Computed values

Q: What does r2SCAN+SOC give for Y3RhGa3Si2 (P-62m)?
A: The formation energy per atom is -0.86 eV/atom.

Q: What does HSE06 give for CoSn<sub>2</sub> (I4/mcm) (under uniaxial strain of +1.5% in the [110] direction)?
A: The DOS near E<sub>F</sub> (about ±0.2 eV) is 0.316 states/eV per atom, the energy difference ΔE with respect to the unstrained lattice is 2.476 meV atom⁻¹ and the σ<sub>uniaxial</sub> (tensile > 0) is 2.778 GPa.

Task: estimate the LDA result for h-BN (P6<sub>3</sub>/mmc).
Answer: wavenumber of the lowest-lying optical phonon at the Brillouin zone centre (negative if imaginary) 52.83 cm-1

Task: estimate the PET-OMat-S (machine-learned potential) result for La<sub>6</sub>Sb<sub>2</sub>Se<sub>3</sub>S (C2).
Answer: volume per atom 30.2 Å³ per atom

Q: What does r2SCAN+D3(BJ) give for α-NaAlO<sub>2</sub> (R-3m)?
A: The volume per atom is 9.2 Å³ per atom.

Q: What does HISS give for HfVGa (Imma)?
A: The computed E<sub>g</sub> is 0.00 eV.

Q: What does PET-OMat-S (machine-learned potential) give for Hf<sub>2</sub>PtAl<sub>3</sub> (Cmmm)?
A: The wavenumber of the lowest-lying optical phonon at the Brillouin zone centre (negative if imaginary) is 80.07 cm-1.

Q: What does GAM give for Al3GaP2N2 (I4/mmm) (remark: doubtful: the cell and its end members may not have kept one structure)?
A: The mixing energy relative to Ga<sub>2</sub>PN and Al<sub>2</sub>PN in the P4/mmm structure is 13.78 meV atom⁻¹.

Task: estimate the r2SCAN result for KTaO<sub>2</sub> (P6<sub>3</sub>/mmc).
Answer: formation energy per atom -2.29 eV/atom

Q: What does r2SCAN+D3(BJ) give for Tl<sub>2</sub>Ga<sub>2</sub>Se<sub>3</sub>Te (R3m)?
A: The density ρ is 6.519 g/cc, the mean nearest-neighbour distance is 2.604 Å, the a is 4.018 Å, the c lattice constant is 49.88 Å and the ⟨d⟩ from the Tl site to its 4 NNs is 2.729 Å.

Q: What does GW (G0W0 from PBE) give for NaLi<sub>3</sub>H<sub>4</sub> (Pm-3m)?
A: The computed E<sub>g</sub> is 5.44 eV.

Q: What does HSE06 give for AgAl<sub>2</sub>S<sub>3</sub>I (Cm)?
A: The ⟨d⟩ from the Al site to its 4 NNs is 2.309 Å.

Q: What does r2SCAN0 give for SiGe<sub>9</sub> (I-4m2) (under uniaxial strain of -1.6% in the [110] direction)?
A: The computed lowest direct bandgap is 1.675 eV, the energy difference ΔE with respect to the unstrained lattice is 2.058 meV atom⁻¹ and the σ<sub>uniaxial</sub> (tensile > 0) is -1.859 GPa.

Q: What does MVS give for TiVO<sub>4</sub> (Pnc2)?
A: The DOS near E<sub>F</sub> (about ±0.4 eV) is 0.398 states/eV per atom, the spin polarization near the Fermi level is 99.82 % and the largest local spin magnetic moment μ<sub>spin</sub> is 1.017 μ_B.

Task: estimate the PBE0 result for LaTlSeTe (R3m).
Answer: computed E<sub>g</sub> 2.51 eV

Task: estimate the r2SCAN result for RuAsTe (P2<sub>1</sub>/c) (shear strain of +3.6% between the [100] and [010] directions).
Answer: energy difference ΔE with respect to the unstrained lattice 8.418 meV atom⁻¹ and shear stress 3.752 GPa

Task: estimate the r2SCAN result for InOF (P21/c) (on the lattice of ScOF).
Answer: ε(0) 8.9

Q: What does evGW0@PBEsol give for BaCa<sub>2</sub>S<sub>3</sub> (Immm)?
A: The computed lowest direct bandgap is 3.652 eV.

Task: estimate the PBEsol result for ZrTi<sub>2</sub>Pt<sub>3</sub>Si<sub>3</sub> (P3m1) (+1% isotropic strain within the (0001) plane).
Answer: wavenumber of the lowest-lying optical phonon at the Brillouin zone centre (negative if imaginary) 72.92 cm-1, average high-frequency dielectric constant 17.70 and n<sub>∞</sub> (orientational average) 4.207

Q: What does r2SCAN give for NiAl (P3m1)?
A: The ρ(300 K) is 15.8 μΩ·cm.
As measured, NiAl (Pm-3m) has a resistivity of 9.8 μΩ cm (295 K).

Task: estimate the r2SCAN result for Ti<sub>6</sub>Cu<sub>2</sub>RuZn<sub>3</sub> (Cmmm).
Answer: volume per atom 14.8 Å³ per atom

Q: What does r2SCAN+rVV10 give for Ta<sub>2</sub>CoAl<sub>3</sub> (R-3m) (under an applied pressure of 2.5 GPa)?
A: The DOS near E<sub>F</sub> (about ±0.2 eV) is 0.740 states/eV per atom.

Q: What does PBEsol give for BeNa<sub>2</sub>SnS<sub>4</sub> (I-4)?
A: The volume per atom is 22.1 Å³ per atom.

Q: What does PBEsol give for Sr<sub>4</sub>GeS<sub>5</sub> (I4) (under an applied pressure of 2 GPa) (remark: without LO-TO splitting)?
A: The highest-frequency Γ mode without LO–TO splitting is 249 cm-1.